First-principles data

PET-OMat-S (machine-learned potential) gives a neutral B interstitial in gamma-MoC (P-6m2) (36-atom cell, from the pure elements) an E$_{form}$ of 1.10 eV.
AM05 gives monoclinic MoWPt$_{4}$NiSi$_{5}$ (No. 6) a near-Fermi-level density of states (DOS, window half-width ≈ 0.4 eV) of 0.439 states/eV per atom.
HSE06 gives an isolated sheet of rhombohedral BiSbSeTe$_{2}$ (No. 160) (1-layer) a calculated band gap of 1.23 eV.
PBEsol predicts that the (100) surface of TaSiAs (P4/nmm) (7.0 Å film) has an E$_{surf}$ of 2.15 J m-2.
PBEsol predicts that a neutral Ga-on-P antisite (next to 2 Al and 2 Ga) in GaAl5P3Sb3 (P1) (24-atom cell) has a calculated HOMO-LUMO energy gap ΔE$_{HL}$ of 0.000 eV.
PET-OMAD-S (machine-learned potential) predicts that orthorhombic ZrTa$_{3}$Si$_{2}$Ge$_{2}$ (No. 69) (remark: doubtful: the cell and its end members may not have kept one structure) has a mixing energy relative to Zr$_{2}$SiGe and Ta$_{2}$SiGe in the Pmmm structure of 11.53 meV atom⁻¹.
HSE06@PBE gives an isolated sheet of triclinic arsenic trisulfide (No. 2) (1-layer) a conduction band minimum below the vacuum level of 3.10 eV.
PBEsol predicts that substitutional Ga on the Al site (Ga$_{\mathrm{Al}}$) (3-fold site) in hexagonal Ba$_{5}$Al$_{5}$Pb (No. 187) (1 of 15 replaced) has a near-Fermi-level density of states (DOS, window half-width ≈ 0.4 eV) of 0.504 states/eV per atom.
PBE predicts that trigonal InGaBAs$_{3}$ (No. 156) has an E$_{f}$ of 0.07 eV per atom.
PBE gives the (010) surface of monoclinic dicopper tin trisulfide (t$_{film}$ = 17.5 Å) an ionization energy of 4.93 eV. In experiments on Cu2SnS3 (Cc), the ionisation energy is 5.18 eV (powder, photoemission yield spectroscopy).
GFN1-xTB (tight binding) gives monoclinic ordered In$_{0.4}$Ga$_{0.4}$Al$_{0.2}$P (No. 8) a bulk modulus K of 71 GPa.
r2SCAN predicts that tetragonal Rb$_{2}$TeBr$_{5}$Cl (No. 107) (remark: doubtful: the cell and its end members may not have kept one structure) has a mixing energy relative to Rb$_{2}$TeCl$_{6}$ and Rb$_{2}$TeBr$_{6}$ in the Fm$\bar{3}$m structure of 2.725 meV atom⁻¹.